crystal	space group	system	measured	functional	remark	result
Ti₆P₃Se₄S₂	C2/m, monoclinic	-	-	rev-vdW-DF2	-	mean density of states in a window of roughly ±0.4 eV centred on EF 0.407 states/eV per atom
Ba₂MgS₂Br₂	I4/mmm, tetragonal	+2.4% (001) biaxial strain	-	WC	-	calculated energy band gap 2.58 eV
MgLa2SnO6	R-3	-	-	DFT (LDA)	-	electron band mass 0.92 m₀
Gd₂BiO₂	I4/mmm, tetragonal	-2% (001) biaxial strain	-	LDA+U+SOC	-	mean density of states in a window of roughly ±0.2 eV centred on EF 0.129 states/eV per atom; largest on-site spin moment 6.818 μB; maximum absolute local orbital moment 0.014 μB
zirconium disulphide (ZrS₂)	Fd3̄m, cubic	-	ZrS2 (P-3m1): formation enthalpy = -1.956 eV/atom (298 K)	DFT-PBEsol	-	ΔEf -1.70 eV per atom
AuSn₄InSb₄	P2, monoclinic	under 1.5 GPa	-	MGGAC	-	calculated energy band gap 0.00 eV
calcium squarate (CaC₄O₄)	I4₁/amd, tetragonal	-	-	DFT-r2SCAN	-	volume 13.6 Å³ per atom
VCo5Ga6	Immm	-	-	DFT-PBEsol	-	magnetic moment per atom 0.25 μB/atom
RbCrSe₂	R3̄m, rhombohedral	-	-	DFT-PBEsol	-	reciprocal of the direction-averaged inverse hole effective mass 1.706 m₀; Voigt–Reuss–Hill shear modulus 28.87 GPa; modulus of elasticity (Hill average) 72.44 GPa; C11 93.40 GPa; C12 25.84 GPa; C13 29.77 GPa
CuHg₂AlTe₄	Pmn2₁, orthorhombic	[100] axis strained uniaxially by -1%	-	evGW@r2SCAN	-	calculated lowest direct bandgap 0.619 eV; median optical transition energy E_med 3.751 eV
Sc₆SnGeS₄	C2/m, monoclinic	[010] axis strained uniaxially by -2%	-	SevenNet-0 (machine-learned potential)	-	volume 19.6 Å³ per atom
distrontium silicate (Sr₂SiO₄)	I4/mmm, tetragonal	-	-	DFT-PBEsol	-	electron band mass 0.52 m₀
wurtzite aluminium nitride	-	sheared by +2.25% between the [112̄0] and [11̄00] axes	unstrained AlN (P63mc): band gap = 6.28 eV	DFT-PBEsol	-	calculated energy band gap 4.06 eV
HfTaO₄	P4̄2₁m, tetragonal	-	-	TPSS	doubtful: it includes the strain energy of another functional's geometry	ΔEf -3.00 eV per atom
Cd2Be3S5	I-4m2	-	-	DFT-HSE06	-	density ρ 3.758 g/cc; mean distance to the closest neighbouring atom 2.217 Å; lattice constant a 3.644 Å; unit cell dimension c 27.43 Å; avg. NN distance at the S site (4 neighbors) 2.292 Å
La₃B₂C₂As₂	C2/m, monoclinic	-	-	DFT-PBEsol	-	ΔEf -0.47 eV per atom
SrMg₂InGe	I4mm, tetragonal	-	-	BEEF-vdW	-	ΔEf -0.36 eV per atom
HfPdAgAl	P-42m	-	-	DFT-HSE06	doubtful: it includes the strain energy of another functional's geometry	energy relative to the ordered F4̄3m structure 4.041 meV/atom
Pt₂Al₃	P6₃/mmc, hexagonal	under 6 GPa	-	DFT-r2SCAN	-	mean density of states in a window of roughly ±0.2 eV centred on EF 0.376 states/eV per atom
Li₈Si	I4/mmm, tetragonal	-	-	r2SCAN+rVV10	doubtful: it includes the strain energy of another functional's geometry	ΔEf -0.10 eV per atom
elemental sulfur (S)	P2₁/c, monoclinic	-	S (Fddd): volume = 26.15 Å³/atom (293 K, diffraction)	HSE06+D3	-	volume 28.0 Å³ per atom
Ba₂SrCaS₄	P2/m, monoclinic	-	-	GLLB-SC	doubtful	electron band mass 0.47 m₀
Zr₂Cr₂AlC₃	P6₃/mmc, hexagonal	in the Ti₂Cr₂AlC₃ lattice	-	PBEsol+DMFT	-	largest long-lived d-shell local moment in the paramagnetic state 0.421 μB; largest unscreened (instantaneous) d-shell local moment 1.917 μB; quasiparticle mass enhancement 1.347
zinc indium selenide (ZnIn₂Se₄)	R3m, rhombohedral	-	-	r2SCAN+D3(BJ)	-	electron band mass 0.09 m₀